Formula; Space group; Case; Method; Remark; Result; experiment
tetragonal ordered Ga₀.₅Al₀.₅N; P4/mmm, No. 123; +1.2% isotropic strain within the (001) plane; PET-OMat-S (machine-learned potential); -; "strain-induced change in total energy 2.779 meV per atom; mean biaxial stress (tension positive) 3.991 GPa"; -
tetragonal SnPb₂SSe₂; I4mm, No. 107; -; PBEsol; without LO-TO splitting; highest optical phonon frequency at Γ 156 cm⁻¹; -
2H-copper gallium oxide; -; -; HSE06; -; calculated VBM–CBM gap 2.43 eV; CuGaO2 (delafossite): optical gap = 3.6 eV (direct absorption edge)
trigonal Be₂MgN₂; P3̄m1, No. 164; at a pressure of 3 GPa; PBEsol; without LO-TO splitting; highest optical phonon frequency at Γ 805 cm⁻¹; -
cubic carbon; Fd3̄m, No. 227; -; PET-OMAD-S (machine-learned potential); without LO-TO splitting; highest optical phonon frequency at Γ 1272 cm⁻¹; highest zone-centre phonon = 1332 cm⁻¹ (diamond, single crystal, Raman)
α-Ti; P63/mmc; -2.4% biaxial strain in the (0001) plane; GFN1-xTB (tight binding); -; mean atomic volume 17.8 Å³ per atom; unstrained Ti (P63/mmc): volume = 17.64 Å³/atom (diffraction)
beta-zirconium nitride chloride; -; at a pressure of 4.5 GPa; PBE+D3(BJ); -; mean atomic volume 16.0 Å³ per atom; ZrNCl (R-3m) at ambient pressure: volume = 17.29 Å³/atom (diffraction)
trigonal silicon disulfide; P3₂21, No. 154; -; PBEsol; -; "GH 17.23 GPa; isotropic Young's modulus in the Voigt–Reuss–Hill (VRH) scheme 44.37 GPa; elastic stiffness constant C11 47.75 GPa; elastic stiffness constant C12 28.99 GPa; elastic stiffness constant C13 14.39 GPa"; -
inverse perovskite InSc₃C; -; -; PET-OMat-S (machine-learned potential); -; lowest zone-centre optic mode frequency (negative when imaginary) 132.8 cm⁻¹; -
YNi2B2C; I4/mmm; -; PET-OMat-S (machine-learned potential); -; ΔHf -0.54 eV per atom; -
orthorhombic iridium monosilicide; -; -; optB86b-vdW; -; calculated VBM–CBM gap 0.00 eV; -
chalcopyrite TlCuTe₂; -; -; PET-OMAD-S (machine-learned potential); -; B0 45 GPa; -
cubic MoNb; Pm3̄m, No. 221; SL with (m, n) = (1, 1); PBEsol; -; "aggregate compressional wave velocity VP 6.003 km/s; polycrystalline transverse sound velocity 2.985 km/s; θD from elastic constants 393.2 K"; Nb0.5Mo0.5 (alloy, bcc, Im-3m): Debye temperature = 380 K (calorimetric)
tetragonal perovskite PTO; -; -3% isotropic strain within the (001) plane; PET-OMat-S (machine-learned potential); -; mean atomic volume 13.9 Å³ per atom; unstrained PbTiO3 (P4mm): volume = 12.63 Å³/atom (diffraction)
tetragonal TiZrVN₃; I4mm, No. 107; using the HfZrTiN₃ cell parameters; r2SCAN; -; net spin moment 0.35 μB per atom; -
rhombohedral LAO; R3̄c, No. 167; at a pressure of 12 GPa; PBEsol; doubtful: the differences between the cells may be largely numerical noise or rounding; "elastic stiffness constant C11 291.2 GPa; elastic stiffness constant C12 300.6 GPa; elastic stiffness constant C44 96.65 GPa"; LaAlO3 (R-3c) at ambient pressure: C11 = 337 GPa (Brillouin scattering and ultrasound), C12 = 151 GPa (Brillouin scattering and ultrasound), C44 = 121 GPa (Brillouin scattering and ultrasound)